- monoclinic ordered InGa0.5Al0.5O3 in Cm, No. 8, +1% (001) biaxial strain: SevenNet-0 (machine-learned potential) energy difference ΔE with respect to the unstrained lattice 1.302 meV atom⁻¹, ⟨σ∥⟩ (tension positive) 1.671 GPa
- monoclinic Ni3 Pt1 Si4 Ti4 in Pm, No. 6, -2.4% (001) biaxial strain: vdW-DF-cx (remark: doubtful: the average over energy may be far from the value at the Fermi level itself, and can even change the other way) DOS within ~0.4 eV of EF 0.486 states/eV per atom
- rhombohedral Cd1 Cs2 O6 Se2 in R-3m, No. 166: HSE06@PBE calculated band-gap energy 5.3 eV
- 3C-carborundum: non-SCC DFTB (tight binding) Hill-averaged shear modulus GH 186.1 GPa, Young's modulus E in the Hill approximation 425.5 GPa, structural energy difference relative to the P63mc form -4.03 meV atom⁻¹, Poisson's ratio (Hill) 0.143, Vickers hardness (empirical model) 28.10 GPa, polycrystalline longitudinal elastic wave velocity vl 11.89 km s⁻¹; vs measured: shear modulus 168.3 GPa (β, cubic), Young's modulus 430 GPa (β, cubic), Poisson's ratio 0.16 (β, cubic, polycrystal, CVD material), Vickers hardness 23 GPa (load 2 N), longitudinal speed of sound 11.2 km/s (cubic)
- monoclinic ordered NiP0.5As0.5 in C2/m, No. 12: PBEsol volume per atom 13 Å^3/atom
- monoclinic ordered Ta0.75Nb0.25NO in Cm, No. 8: r2SCAN (remark: doubtful) hole conductivity effective mass (directional harmonic mean) 1.216 m0
- orthorhombic Ge2 N2 O1 in Cmc21, No. 36, +2% (001) biaxial strain: PET-OMAD-S (machine-learned potential) energy difference ΔE with respect to the unstrained lattice 6.148 meV atom⁻¹, ⟨σ∥⟩ (tension positive) 4.071 GPa
- tetragonal C1 Hf2 N1 in P4/mmm, No. 123: PBE mass density 13.07 g/cm³, ⟨dNN⟩ 2.298 Å, unit-cell edge length a 3.254 Å, c-axis lattice parameter 4.597 Å, average Hf-site bond length (6 nearest neighbors) 2.300 Å
- tetragonal ordered Ge2.5Si0.5N4 in I-4, No. 82: LDA electron band mass 0.24 m0
- tetragonal Ag1 Cl6 Cs1 Ga1 K1 in P42/mmc, No. 131, with the lattice vectors of CsKAgInCl6: PBEsol calculated direct band gap 0.992 eV
- trigonal Cd1 Te3 Zn2 in P3m1, No. 156, -2% [1-100] uniaxial strain: PBE unit-cell edge length a 4.408 Å, c-axis lattice parameter 11.04 Å, mass density 5.517 g/cm³, ⟨dNN⟩ 2.697 Å, d_min(Cd–first shell) 2.803 Å, distance from Cd to its farthest first-shell neighbor 2.845 Å
- trigonal C1 Ge1 Pb1 Sn1 in P3m1, No. 156: rev-vdW-DF2 volume per atom 23 Å^3/atom